Computed values

LaIrAs in #109 (-2% equibiaxial strain in (100)) was studied in HSE, where its average volume per atom equals 22 Å^3/atom. Within HSE12, GeTiO4 in Cc is found to have an average volume per atom of 21 Å^3/atom. BiS2 in C2/m was studied in rVV10, where its average volume per atom equals 25 Å^3/atom. Be3HgS3Se in R3m was studied in DFT-LDA, where its average volume per atom equals 17 Å^3/atom. Pb4ZnS3Se2 in #160 was studied in r²SCAN, where its average volume per atom equals 26 Å^3/atom. Co2FeCu7 in #6 was studied in GGA-PBEsol, where its average volume per atom equals 11 Å^3/atom. BaPtSb in P-6m2 was studied in BLYP, where its average volume per atom equals 32 Å^3/atom. chalcopyrite AgAlSe2 in I-42d was studied in PET-MAD-S 1.6+D3(BJ) (machine-learned potential), where its average volume per atom equals 24 Å^3/atom. Experimentally, it has a volume of 23.83 Å³/atom (diffraction).